DFT results

Experimentally, HfS2 (P-3m1) has a band gap of 2.06 eV (20 K, transmittance and thermoreflectance). HSE06 gives 1T-HfS₂ a calculated bandgap of 1.65 eV. PBEsol predicts that InGaNAs in R3m ((112̄0) biaxial strain, ε = +2%) has a calculated bandgap of 0.00 eV. In experiments on MoSSe (P3m1), the band gap is 1.96 eV (film, 1 layer, 13 K, scanning tunnelling spectroscopy). r2SCAN+rVV10 gives bulk Janus 3R-MoSSe a calculated bandgap of 0.75 eV. PBE gives GaAlB₂P₄ in Pmm2 a calculated bandgap of 0.00 eV. PBEsol gives CrBiMoSb₃ in Pm (under uniaxial strain of +2.4% in the [100] direction) a calculated bandgap of 0.00 eV. PBEsol gives Ti2TaNbSi8 in Cm (+0.5% uniaxial strain along [001]) a calculated bandgap of 0.00 eV. WC gives Cd₂InSbO₂ in I4/mmm a calculated bandgap of 0.00 eV. GFN1-xTB (tight binding) predicts that a two-dimensional (2D) nanosheet of ordered WS₁.₅Se₀.₅ (uniaxially strained in-plane by +1%, normal to a shortest lattice vector) has a calculated bandgap of 2.07 eV.